| Crystal | Space group | System | lab value | Theory | Remark | Result |
|---|---|---|---|---|---|---|
| NbHf₂CN₂ | Imm2, #44 | - | - | WC | doubtful: it includes the strain energy of another functional's geometry | ΔEf -1.4 eV atom⁻¹ |
| hexagonal dilithium peroxide | P6₃/mmc, #194 | (112̄0) biaxial strain, ε = -1% | unstrained LiO (P63/mmc): volume 8.37 Å³/atom (diffraction) | r²SCAN | - | mean atomic volume 8 Å^3/atom |
| Mo4WRu | P4/mmm | - | - | GGA-PBEsol | - | stiffness matrix element C33 414.1 GPa; stiffness matrix element C44 117.1 GPa; isotropically averaged Drude plasma energy 5.109 eV; ωp (basal plane) 5.321 eV; c-axis unscreened plasma energy 4.655 eV; bulk resistivity × MFP, directional mean 8.818 10⁻¹⁶ Ω m² |
| Heusler Fe₂MnSi | - | - | saturation moment per atom 0.44 μB (L21, spontaneous magnetisation at 4.2 or 5 K) | HSE | - | magnetic moment per atom 2.2 μ_B/atom |